Simulation summary

Experiment gives WB2 (P6/mmm) a volume of 8.03 Å³/atom (diffraction).
Q: What does DFT-LDA give for AlB2-type WB2 [P6/mmm]?
A: The cell volume per atom is 8.6 A^3/atom.

Task: estimate the GGA-PBEsol result for RbGaPH [P3m1].
Answer: cell volume per atom 20.9 A^3/atom

Q: What does SevenNet-0 (machine-learned potential) give for CdAl4Sb4S [R3m]?
A: The cell volume per atom is 29.4 A^3/atom.

Q: What does r2SCAN meta-GGA give for Y3PSb2 [C2/m]?
A: The cell volume per atom is 27.4 A^3/atom.

Task: estimate the r2SCAN+rVV10 result for Mg4In2N [I41/amd].
Answer: cell volume per atom 18.0 A^3/atom

In the lab, SrCN2 (R-3m) shows a volume of 17.12 Å³/atom (293 K, diffraction).
Q: What does PET-MAD-S 1.6 (machine-learned potential) give for beta-strontium cyanamide [R-3m]?
A: The cell volume per atom is 17.3 A^3/atom.

Task: estimate the EAM (force field) result for AgAl4 [I4/mmm].
Answer: cell volume per atom 16.6 A^3/atom

Q: What does Stillinger-Weber (force field) give for ordered Cd0.2Zn0.8Se0.8Te0.2 [Imm2]?
A: The cell volume per atom is 24.8 A^3/atom.

Task: estimate the MACE-MPA-0 (machine-learned potential) result for HfPtSi2 [Pmn21].
Answer: cell volume per atom 15.5 A^3/atom

Task: estimate the PET-OMAD-S (machine-learned potential) result for PdAg5Sn2 [P3m1].
Answer: cell volume per atom 18.4 A^3/atom

Q: What does EAM (force field) give for Ta5Pd [Cmmm]?
A: The cell volume per atom is 17.9 A^3/atom.

Q: What does GGA-PBEsol give for ordered Ta0.25Nb0.75O2 [Immm]?
A: The cell volume per atom is 11.7 A^3/atom.

Task: estimate the HSE06 hybrid DFT result for Zr4Zn2In5 [P2/m].
Answer: cell volume per atom 20.9 A^3/atom

Q: What does r2SCAN meta-GGA give for KRuO3 [R-3m]?
A: The cell volume per atom is 14.2 A^3/atom.

Task: estimate the rVV10 result for Sn2TiS4Se2 [C2/m].
Answer: cell volume per atom 23.5 A^3/atom

Q: What does MS-B86bl give for LaIrZn [P-62m]?
A: The cell volume per atom is 20.6 A^3/atom.

Q: What does BEEF-vdW give for Cu3Ag3O2 [P1]?
A: The cell volume per atom is 14.0 A^3/atom.

Q: What does CHGNet 0.3.0 (machine-learned potential) give for RuCoPbO6 [P312]?
A: The cell volume per atom is 13.1 A^3/atom.

Task: estimate the r2SCAN+D3(BJ) result for Lu2CAt2 [P-3m1].
Answer: cell volume per atom 26.7 A^3/atom

Task: estimate the r2SCAN meta-GGA result for Sc6As2PSb3 [C2/m].
Answer: cell volume per atom 22.5 A^3/atom

Q: What does GGA-PBEsol give for Cu3Pd5Sn3 [Cm]?
A: The cell volume per atom is 15.3 A^3/atom.

Q: What does rev-vdW-DF2 give for ordered Hf0.4Zr0.6S0.2Se1.8 [Cm]?
A: The cell volume per atom is 24.8 A^3/atom.

Q: What does MACE-MPA-0 (machine-learned potential) give for Ba3IrO6 [C2/m]?
A: The cell volume per atom is 17.5 A^3/atom.

Q: What does r2SCAN+D3(BJ) give for ordered HfS0.25Se1.5Te0.25 [Cm]?
A: The cell volume per atom is 25.8 A^3/atom.

Task: estimate the r2SCAN meta-GGA result for BaPd2Ag4 [I4/mmm].
Answer: cell volume per atom 20.0 A^3/atom

Task: estimate the HSE06 hybrid DFT result for Hf3Zr2TiAg6 [Cmm2].
Answer: cell volume per atom 19.3 A^3/atom

Task: estimate the EAM (force field) result for Ta2Pt [I4/mcm].
Answer: cell volume per atom 17.8 A^3/atom

Q: What does r2SCAN meta-GGA give for InGa2BNP3 [P1]?
A: The cell volume per atom is 16.6 A^3/atom.

Q: What does r2SCAN meta-GGA give for MgSc3Zn [Cmcm]?
A: The cell volume per atom is 21.5 A^3/atom.

Task: estimate the GGA-PBEsol result for CoCuAl2 [Cmme].
Answer: cell volume per atom 12.1 A^3/atom

Task: estimate the r2SCAN meta-GGA result for Ag4TeSeS4 [Cm].
Answer: cell volume per atom 19.9 A^3/atom

Task: estimate the MACE-MPA-0 (machine-learned potential) result for Mn2AlO6 [P-31m].
Answer: cell volume per atom 9.4 A^3/atom